DFT (LDA) predicts that a (001)-oriented film of TiSi (titanium monosilicide) (about 10 Å thick) has a work function of 4.3 eV.

DFT-PBE gives Sn at the P position (4-fold site) in a sheet of PTaC2 (1 in 8) (remark: doubtful) a work function of 5.6 eV.

DFT-PBEsol predicts that the (0001) surface plane of rhombohedral trinickel disulphide (4.7 Å film) has a work function of 5.4 eV.

DFT (LDA) predicts that a sheet of IrTe2 [P-3m1] (3 layers) has a work function of 5.1 eV. When IrTe2 (P-3m1) is measured, the work function is 5.3 eV (single crystal, (001) face, 298 K, photoemission secondary-electron edge).

DFT (r2SCAN) gives the (010) surface plane of PdAuSn8 [No. 21] (5.8 Å film) a work function of 4.3 eV.

DFT-PBE gives the (100) surface of AuPb2Sn2 [Aea2] (6.9 Å film) a work function of 3.8 eV.

DFT-PBEsol predicts that the (110) surface plane of Sc2CN [No. 123] (9.2 Å film) has a work function of 4.2 eV.

rev-vdW-DF2 gives the (001) surface of Co2Cu [P2/m] (12.1 Å film) a work function of 5.2 eV.

PW91 gives the (100) surface plane of SrSnP [No. 129] (4.3 Å film) a work function of 3.1 eV.

DFT-PBE predicts that the (11-20) surface of silver subfluoride (Ag2F) [P-3m1] (5.9 Å film) has a work function of 4.6 eV.

rVV10 predicts that the (11-20) surface plane of hcp rhenium (9.7 Å film) has a work function of 4.7 eV. Experiment gives it a work function of 5.08 eV (single crystal, (11-20) face, clean surface, field emission).

r2SCAN+rVV10 gives the (100) surface plane of TaSiAs [No. 129] (7.0 Å film) a work function of 4.5 eV.

DFT-PBE predicts that the (111) surface plane of L12 Fe3Pt [No. 221] (8.5 Å film) has a work function of 4.6 eV.

DFT-PBEsol gives a 2D sheet of HfSnS2Se2 [No. 8] (1 layer) (remark: doubtful) a work function of 6.0 eV.

DFT-PBE gives the (110) surface plane of rokühnite (H4FeO2Cl2) (17.3 Å film) a work function of 4.2 eV.

PBE+D4 predicts that the (110) surface plane of B1 lutetium monoselenide (8.0 Å film) has a work function of 3.3 eV.

DFT-PBEsol predicts that the (110) surface plane of MnZn [No. 221] (8.3 Å film) has a work function of 4.8 eV.

DFT-PBE gives the neutral Hf vacancy in a sheet of HfSeTe (under +4.8% of biaxial strain in its plane, 36-atom cell) a work function of 5.5 eV.

DFT-PBEsol gives the (001) surface plane of anti-rutile dititanium nitride (6.0 Å film) a work function of 3.2 eV.

DFT-PBE predicts that the (100) surface plane of Ta3B2 [No. 127] (6.2 Å film) has a work function of 4.1 eV.

DFT (LDA) gives a neutral As vacancy (6-fold site) in a sheet of As2Se3 (30-atom cell) (remark: doubtful) a work function of 5.4 eV.

DFT-PBEsol predicts that the (100) surface plane of LaCu2Ge2 [No. 139] (8.4 Å film) has a work function of 4.0 eV.

r2SCAN+rVV10 gives the (100) surface plane of VWSi4 [No. 65] (11.2 Å film) a work function of 4.2 eV.

DFT (LDA) gives the (010) surface plane of orthorhombic platinum monosilicide (7.2 Å film) a work function of 5.1 eV. Experimentally, PtSi (Pnma) has a work function of 5.4 eV (300 K).

DFT-PBEsol predicts that the (11-20) surface plane of In2GaTe2Se [No. 156] (6.3 Å film) has a work function of 4.6 eV.

DFT-PBEsol predicts that the (100) surface of Sn [Imma] (14.4 Å film) has a work function of 4.0 eV. Experimentally, Sn (I41/amd) has a work function of 4.4 eV ((100) face).

DFT-PBEsol gives the (11-20) surface of AgCuAl3 [P3m1] (6.3 Å film) a work function of 4.5 eV.

DFT-PBEsol gives the (110) surface of B2 YRh [Pm-3m] (12.0 Å film) a work function of 3.6 eV.

DFT-PBEsol gives a (001)-oriented film of CoPt (about 9 Å thick ({10-10} on the underlying hexagonal axes), with Si for the outermost Pt) a work function of 5.1 eV.

DFT-PBEsol predicts that the (100) surface plane of TaW [No. 65] (11.1 Å film) has a work function of 4.1 eV.

DFT-PBEsol gives a (110)-oriented film of Ga2Cu (about 10 Å thick, with In for the outermost Ga) a work function of 4.2 eV.

DFT-PBEsol gives the (100) surface plane of PtNi3Al4 [No. 65] (8.7 Å film) a work function of 4.3 eV.